Computed values

Calculations on InN in F-43m (+3% uniaxial strain along [110], other dimensions held) with GGA-PBEsol (remark: without LO-TO splitting) yield a highest phonon wavenumber at q = 0 (without LO–TO splitting) of 436 1/cm. Experiment gives InN (F-43m) a highest zone-centre phonon of 457 cm⁻¹ (film, Raman scattering).